Calculated properties

rock-salt potassium hydride by PBEsol => average volume per atom 21.6 A^3/atom [expt.: volume 23.15 Å³/atom (diffraction)]
MoRu₅ in P-6m2 by PBEsol => average volume per atom 13.7 A^3/atom
CdZnS2 in P-4m2 by PBEsol => density 4.584 g/cm³, avg. NN distance r_NN 2.384 Å, lattice parameter a 3.934 Å, cell parameter along the c axis 5.662 Å, ⟨d_NN⟩ (S site, 4-fold coordination) 2.426 Å
ZrV₂C₃ in I4/mmm by PBEsol (remark: without LO-TO splitting) => highest Γ-point phonon frequency 719 1/cm
CaPd₅ in P6/mmm by PBEsol => density of electronic states g(E) within roughly 0.2 eV on either side of the Fermi level 0.859 states/eV per atom, unscreened plasma energy averaged over polarisation directions 5.081 eV, intraband plasma frequency ω_p (E ∥ ab) 4.676 eV, bare c-axis plasma frequency ω_p,c 5.807 eV, orientation-averaged ρλ product 8.913 10⁻¹⁶ Ω m², ρλ perpendicular to the c-axis 11.17 10⁻¹⁶ Ω m²
NaTl-type LiZn in Fd-3m by r2SCAN => average volume per atom 14.1 A^3/atom [expt.: volume 15.14 Å³/atom (diffraction)]
AlBP₂ in P-4m2, -2.25% isotropic strain within the (110) plane by GW (G₀W₀@PBE) (remark: doubtful: the step to a band edge, which was taken from another method's bands, may not hold here) => theoretical direct band gap 1.224 eV
epsilon-dititanium nitride in P4₂/mnm, (001) in-plane biaxial strain of +3.6%, no out-of-plane cell relaxation by PBEsol => avg. NN distance r_NN 2.079 Å, min. Ti–1NN distance 2.079 Å, longest Ti–X distance (X = first-shell neighbor) 2.153 Å
LiInO2 in I41/amd, +1% biaxial strain in the (001) plane by WC => electron effective mass m* 0.29 m₀
Zr₃TiC₄ in Pm-3m by PBEsol => density 6.331 g/cm³, avg. NN distance r_NN 2.297 Å, lattice parameter a 4.594 Å, mean Zr–neighbor distance (6 nearest neighbors) 2.297 Å, mean Ti–neighbor distance (6 nearest neighbors) 2.297 Å
B1 yttrium arsenide by PBEsol => electron-phonon resistivity at 300 K 20.2 μΩ cm
tetragonal PbTiO3 in P4mm, -0.8% biaxial strain in the (001) plane by PBEsol => lowest zone-center optical phonon frequency (negative if imaginary) 97.17 1/cm, direction-averaged lattice contribution to the thermal conductivity at 300 K 5.267 W/m·K, lattice thermal conductivity perpendicular to the c axis at 300 K 6.193 W/m·K, lattice thermal conductivity κ_L along c at 300 K 3.416 W/m·K, orientation-averaged phonon thermal conductivity at 300 K for isotopically pure material 5.278 W/m·K [expt.: unstrained PbTiO3 (P4mm): thermal conductivity 2 W/(m K) (single crystal)]
rock-salt barium sulfide in Fm-3m, +0.5% isotropic strain within the (001) plane by PBE+D3(BJ)+SOC => directionally averaged hole effective mass (harmonic mean) 0.565 m₀
TiWTaAl in F-43m by PBEsol => density 11.43 g/cm³, avg. NN distance r_NN 2.748 Å, lattice parameter a 6.346 Å, ⟨d_NN⟩ (Ta site, 8-fold coordination) 2.748 Å
GeO2 in P42/mnm, on the lattice of OsO2 by PBE (remark: without LO-TO splitting) => highest Γ-point phonon frequency 685 1/cm [expt.: unstrained GeO2 (rutile-type, P42/mnm): highest zone-centre phonon 873 cm⁻¹ (300 K, micro-Raman spectroscopy)]
BaCd2P2 in P-3m1 by PET-OMat-S+D3(BJ) (machine-learned potential) => direction-averaged lattice contribution to the thermal conductivity at 300 K 5.123 W/m·K, lattice thermal conductivity perpendicular to the c axis at 300 K 5.543 W/m·K, lattice thermal conductivity κ_L along c at 300 K 4.283 W/m·K, orientation-averaged phonon thermal conductivity at 300 K for isotopically pure material 5.322 W/m·K